DFT results

[PBE+D3] B1 RbCl: E_f = -2.15 eV/atom; vs measured: formation enthalpy -430.5 kJ/mol (298 K, thermochemical table)
[rev-vdW-DF2] NbWSe2Te2 (space group P3m1): E_f = -0.46 eV/atom